## cubic Ba2GaTaO6 (Fm-3m, #225)
PET-MAD-S 1.6 (machine-learned potential) results
cell volume per atom: 13.1 Å³/atom

## monoclinic Mn2TiS4 (Cm, #8)
PET-OMat-S (machine-learned potential) results
cell volume per atom: 15.7 Å³/atom

## rhombohedral GaAl3BP5 (R3m, #160)
DFT (r2SCAN) results
cell volume per atom: 18.7 Å³/atom

## tetragonal KLiSe (P4/nmm, #129)
MACE-MPA-0 (machine-learned potential) results
cell volume per atom: 24.7 Å³/atom
observed: volume 24.62 Å³/atom (diffraction)

## orthorhombic Ba3Si4 (Immm, #71)
DFT (r2SCAN) results
cell volume per atom: 28.5 Å³/atom

## tetragonal TiIr, -0.8% strain applied along the [001] axis
DFT (r2SCAN) results
cell volume per atom: 14.8 Å³/atom
observed: unstrained TiIr (P4/mmm): volume 14.74 Å³/atom (diffraction)

## trigonal Sn2ZrS3Te3 (P3m1, #156)
r2SCAN+rVV10 results
cell volume per atom: 27.5 Å³/atom

## tetragonal Sc2Pd3Ag (P4mm, #99)
SevenNet-0 (machine-learned potential) results
cell volume per atom: 17.5 Å³/atom

## Co2PtPd (P4/mmm), +1% uniaxial strain along [001]
DFT (PBEsol) results
cell volume per atom: 12.9 Å³/atom

## monoclinic As4Te5 (P21/m, #11)
rev-vdW-DF2 results
cell volume per atom: 32.0 Å³/atom

## tetragonal CsRbCa2As2 (P4mm, #99)
hybrid DFT (HSE06) results
cell volume per atom: 36.4 Å³/atom

## monoclinic WCoRu3 (Cm, #8), +0.5% strain applied along the [001] axis
DFT (PBEsol) results
cell volume per atom: 13.2 Å³/atom

## Li3AuF6 (R3)
DFT (PBEsol) results
cell volume per atom: 10.7 Å³/atom

## monoclinic Ba3Ag2P4 (C2/m, #12)
PET-MAD-S 1.6 (machine-learned potential) results
cell volume per atom: 25.5 Å³/atom

## monoclinic La3GeS2 (C2/c, #15)
DFT (r2SCAN) results
cell volume per atom: 27.4 Å³/atom

## tetragonal Ga5N2P2Sb (I-4m2, #119)
PET-OMat-S (machine-learned potential) results
cell volume per atom: 18.3 Å³/atom

## orthorhombic URe2
DFT (PBEsol) results
cell volume per atom: 17.5 Å³/atom
observed: volume 18.12 Å³/atom (diffraction)

## tetragonal Ti5Te4 (I4/m, #87)
PET-MAD-S 1.6 (machine-learned potential) results
cell volume per atom: 21.8 Å³/atom
observed: volume 21.65 Å³/atom (diffraction)

## tetragonal Ba3In2O6 (I4/mmm, #139)
DFT (PBEsol) results
cell volume per atom: 17.1 Å³/atom
observed: volume 17.33 Å³/atom (diffraction)

## AgSbTe2 (Cmmm)
AM05 results
cell volume per atom: 26.9 Å³/atom
observed: AgSbTe2 (P4/mmm): volume 27.91 Å³/atom (293 K, diffraction)

## Sr2ZrPbO6 (P21/c)
DFT (r2SCAN) results
cell volume per atom: 14.3 Å³/atom

## tetragonal Sc4BiTe2Se (I4/mmm, #139)
DFT (PBEsol) results
cell volume per atom: 23.8 Å³/atom

## Cu3Au-type ZrIr3
OFR2 results
cell volume per atom: 15.3 Å³/atom
observed: volume 15.33 Å³/atom (diffraction)

## rock-salt GaTe (Fm-3m, #225)
DFT (LDA) results
cell volume per atom: 24.1 Å³/atom
observed: GaTe (C2/m): volume 29.94 Å³/atom (diffraction)

## Ta4Os2NiPdSn4 (I-4), -1.5% biaxial strain in the (001) plane
PET-OMat-S+D3(BJ) (machine-learned potential) results
cell volume per atom: 19.1 Å³/atom

## monoclinic C7H4F2Se (P21/m, #11), under an applied pressure of 0.5 GPa
r2SCAN+D3(BJ) results
remark: doubtful: the cell isn't fully relaxed
cell volume per atom: 12.8 Å³/atom

## C40 CrSi2 (P6222, #180), +1% strain applied along the [0001] axis
DFT (r2SCAN) results
cell volume per atom: 11.7 Å³/atom
observed: unstrained CrSi2 (P6422): volume 12.02 Å³/atom (diffraction)

## monoclinic IrNi5 (C2/m, #12), +0.8% strain applied along the [001] axis
DFT (PBEsol) results
cell volume per atom: 11.1 Å³/atom

## hexagonal Co3Ni (P-6m2, #187), biaxial ε_∥ = -0.5%, (0001) plane
PET-OMat-S (machine-learned potential) results
cell volume per atom: 10.7 Å³/atom

## orthorhombic Ge3Sn2SeTe4 (Imm2, #44), biaxial ε_∥ = +3%, (001) plane
DFT (r2SCAN) results
cell volume per atom: 30.2 Å³/atom

## tetragonal Rb2CaBr4 (I4/mmm, #139)
rMS-RPBEl results
cell volume per atom: 43.9 Å³/atom

## rhombohedral In3Ga4P6As (R3m, #160)
DFT (r2SCAN) results
cell volume per atom: 22.9 Å³/atom